First-principles data

- Be5Se4S (P-4m2): HSE06 calculated minimum direct energy gap 3.17 eV
- trigonal AsCuPYZn (P3m1): HSE06 calculated minimum direct energy gap 1.33 eV
- tetragonal B2Ca2MgN4 (I-42d): PBEsol calculated minimum direct energy gap 3.18 eV
- orthorhombic lutetium zirconium sulfide (Lu2ZrS5) (Pnma): HSE06 calculated minimum direct energy gap 2.16 eV
- tetragonal zinc cobalt sulfide (ZnCo3S4) (P-4m2): HSE06 calculated minimum direct energy gap 2.94 eV
- monoclinic As3InTe6 (Cm): HSEsol calculated minimum direct energy gap 0.90 eV, calculated band gap in the presence of spin-orbit coupling 0.47 eV, density 6.41 g/cm³, signed distance to the hull of all other phases (positive above) 24 meV per atom
- monoclinic AlBa2Ga5O12Sr2Te (C2): HSE06 calculated minimum direct energy gap 3.01 eV, calculated band gap in the presence of spin-orbit coupling 2.85 eV
- orthorhombic ordered Sn0.25Ge0.25Si0.5 (I212121): HSE06 calculated minimum direct energy gap 1.11 eV
- rhombohedral thallium bismuth oxide (TlBiO3) (R3c): HSE06 calculated minimum direct energy gap 2.85 eV, calculated band gap in the presence of spin-orbit coupling 2.73 eV, density 9.75 g/cm³, signed distance to the hull of all other phases (positive above) 36 meV per atom
- 3C-CSi: r2SCAN+rVV10 calculated minimum direct energy gap 5.02 eV [experiment: smallest direct gap 6.0 eV (3C, 298 K)]
- triclinic SSbSeTl (P-1): HSE06 calculated minimum direct energy gap 1.42 eV
- orthorhombic BiCuPbSe2Te (Pnma): HSE06 calculated minimum direct energy gap 0.83 eV, calculated band gap in the presence of spin-orbit coupling 0.43 eV, density 7.77 g/cm³, signed distance to the hull of all other phases (positive above) 46 meV per atom
- cubic thallium barium aluminum oxide (TlBaAl3O6) (P-43m): r2SCAN calculated minimum direct energy gap 3.23 eV
- AgNbO3 (R3c): HSE06 calculated minimum direct energy gap 3.48 eV [experiment: AgNbO3 (Pbcm): band gap 2.8 eV (polycrystal, UV-vis absorption)]
- monoclinic ordered Cd0.5Zn1.5Ni2PdPtO8 (C2): r2SCAN+U calculated minimum direct energy gap 1.29 eV, calculated band gap in the presence of spin-orbit coupling 1.16 eV
- orthorhombic lithium carbide (Li2C2) (Immm): r2SCAN+rVV10 calculated minimum direct energy gap 3.92 eV